[GGA-PBEsol] AlTiNbO6 (P4_2nm, #102), uniaxial ε_[110] = +3%, ε_⊥ = 0: mean nearest-neighbor separation = 1.935 Å, shortest O nearest-neighbour distance = 1.892 Å, distance from O to its farthest first-shell neighbor = 2.047 Å
[r2SCAN+rVV10] Hf3Nb2Se8Te2 (P3m1, #156): D(E) averaged from about 0.4 eV below to about 0.4 eV above E_F = 0.369 states/eV per atom
[SevenNet-l3i5 (machine-learned potential)] Ni9Al2Ge (P4/mmm): bulk modulus K = 195 GPa
[DFT-LDA] SnNiPF (P4/mmm, #123), under 4 GPa pressure: mean atomic volume = 15.2 Å³/atom
[SCAN] ordered Na0.5Li0.5Ge (Imm2, #44): D(E) averaged from about 0.2 eV below to about 0.2 eV above E_F = 0.115 states/eV per atom
[GGA-PBEsol] PtNi (R-3m, #166): net magnetic moment μ = 0.49 Bohr magnetons per atom; vs experimental value: Ni0.5Pt0.5 (alloy, Fm-3m): saturation moment per atom = 0.22 μB (average moment per atom)
[MACE-MPA-0 (machine-learned potential)] Pb2NbTiO6 (P4mm, #99) (remark: without LO-TO splitting): top zone-centre optical mode = 601 cm^-1
[SevenNet-l3i5 (machine-learned potential)] Ti3Ta3Al2C4 (P-3m1, #164): formation energy = -0.77 eV per atom
[SevenNet-0 (machine-learned potential)] perovskite EuTiO3 (Pm-3m, #221), biaxially strained by +2.4% in the (110) plane: E_strain = 13.67 meV atom⁻¹, ⟨σ_∥⟩ (tension positive) = 7.270 GPa
[optB88-vdW] ordered Ga0.125Al0.875P (Pm, #6), uniaxial ε_[010] = +2%, ε_⊥ = 0: hole effective mass m_h* harmonically averaged over directions = 0.428 m₀
[GFN1-xTB (tight binding)] Sn7Si (P3m1), -0.75% biaxial strain in the (10-10) plane: mean atomic volume = 32.3 Å³/atom
[GGA-PBE] RhCo2Ni (Pmm2, #25), uniaxial [010] strain of +2.4%: distance from Co to its farthest first-shell neighbor = 2.605 Å, average lateral strain = -0.563 %
[PET-OMAD-S (machine-learned potential)] FeB4 (Pnnm, #58), biaxially strained by -3% in the (010) plane: mean atomic volume = 6.7 Å³/atom; vs experimental value: unstrained FeB4 (Pnnm): volume = 7.28 Å³/atom (diffraction)
[GGA-PBEsol] NbRuMo2 (Fm-3m, #225): D(E) averaged from about 0.2 eV below to about 0.2 eV above E_F = 1.177 states/eV per atom
[GGA-PBE] PtPdNi2Si4 (Pm, #6), biaxially strained by +1.2% in the (001) plane: D(E) averaged from about 0.2 eV below to about 0.2 eV above E_F = 0.263 states/eV per atom, E_strain = 2.879 meV atom⁻¹, ⟨σ_∥⟩ (tension positive) = 2.915 GPa
[DFT-LDA] PbZrO3 (P4mm, #99): formation energy = -2.87 eV per atom